First-principles data

* NaAgBrCl in P-6m2: HSEsol theoretical band gap 2.93 eV
* LiMg3(PO4)(P2O7) in Pnma: DD-r2SCANH theoretical band gap 10.05 eV
* NaLi5(CO3)3 in #6: HSE06 theoretical band gap 6.63 eV
* Na3InCl6 in #63: HSE06 theoretical band gap 4.96 eV
* CeFe6Pd9 in #166: r2SCAN theoretical band gap 0.00 eV
* KCuAu2S2 in #12: HSE06 theoretical band gap 2.01 eV
* PdSiBr7 in P-1: HSE06 theoretical band gap 1.42 eV
* zirconium titanate (ZrTiO4) in #88: HSE06 theoretical band gap 4.89 eV; vs observed: ZrTiO4 (alloy, Pbcn): band gap = 3.65 eV (diffuse reflectance at room temperature)